First-principles data

Task: estimate the BLYP result for rock-salt AgBr (Fm-3m).
Answer: lattice constant a 6.008 Å
Experiment gives it a = 5.77 Å (fcc).

Task: estimate the rVV10 result for sellaite (magnesium difluoride).
Answer: lattice constant a 4.666 Å and length of lattice vector c 3.083 Å
As measured, it has a = 4.62 Å (tP6).

Q: What does rVV10 give for xenotime terbium(III) phosphate?
A: The lattice constant a is 6.974 Å and the length of lattice vector c is 6.131 Å.
In the lab, it shows a = 6.941, c = 6.07 Å (zircon).

Q: What does RPBE give for fcc copper?
A: The lattice constant a is 3.672 Å.
As measured, it has a = 3.615 Å (fcc).

Task: estimate the BEEF-vdW result for defect chalcopyrite ZnGa2Se4 (I-4).
Answer: lattice constant a 5.663 Å and length of lattice vector c 11.131 Å
In the lab, it shows a = 5.496, c = 10.99 Å (thiogallate).

Task: estimate the vdW-DF-cx result for CsAg5Te3 (P42/mnm).
Answer: lattice constant a 14.500 Å and length of lattice vector c 4.509 Å
When CsAg5Te3 (P42/mnm) is measured, a = 14.672, c = 4.601 Å (diffraction).

Q: What does LDA give for Tl3CuNb2Se12 (P21/c)?
A: The lattice constant a is 9.334 Å, the lattice constant b is 12.913 Å, the length of lattice vector c is 16.519 Å and the unit cell parameter beta is 117.81 degrees.

Q: What does HSE06+D3 give for titanium(III) oxide chloride (TiOCl) (Pmmn)?
A: The lattice constant a is 3.361 Å, the lattice constant b is 3.749 Å and the length of lattice vector c is 7.845 Å.
Measurements on TiOCl (Pmmn) find a = 3.38, b = 3.79, c = 8.03 Å (diffraction, on the paper's own axes).

Task: estimate the rev-vdW-DF2 result for Ni3TeO6 (R3).
Answer: lattice constant a 5.118 Å and length of lattice vector c 13.828 Å
Experiment gives it a = 5.109, c = 13.767 Å (292 K, diffraction).

Q: What does rev-vdW-DF2 give for B2 ScRh?
A: The lattice constant a is 3.204 Å.
Experimentally, ScRh (Pm-3m) has a = 3.206 Å (experimental lattice constant quoted from earlier work).

Task: estimate the PBE result for alpha-tin(II) oxide (P4/nmm).
Answer: lattice constant a 3.867 Å and length of lattice vector c 5.078 Å
Experimentally, it has a = 3.796 Å (litharge type (B10)).

Task: estimate the r²SCAN+D4 result for Pd2In3 (P-3m1).
Answer: lattice constant a 4.546 Å and length of lattice vector c 5.522 Å
Measurements on Pd2In3 (P-3m1) find a = 4.52, c = 5.49 Å (D5_13).

Task: estimate the LDA result for cubic rubidium hexabromostannate(IV).
Answer: lattice constant a 10.328 Å
When it is measured, a = 10.6 Å (J1_1 (K2PtCl6 type), diffraction).

Q: What does revPBE+D3 give for rutile-type zinc(II) fluoride?
A: The lattice constant a is 4.779 Å and the length of lattice vector c is 3.191 Å.
Experiment gives ZnF2 (P42/mnm) a = 4.7, c = 3.13 Å (rutile).

Q: What does HSEsol give for molybdenum boron carbide (Mo2BC) (Cmcm)?
A: The lattice constant a is 3.063 Å, the lattice constant b is 17.234 Å and the length of lattice vector c is 3.030 Å.

Q: What does optB86b-vdW give for delafossite CuGaO2 (R-3m)?
A: The lattice constant a is 2.992 Å and the length of lattice vector c is 17.263 Å.
When it is measured, a = 2.977, c = 17.171 Å (delafossite).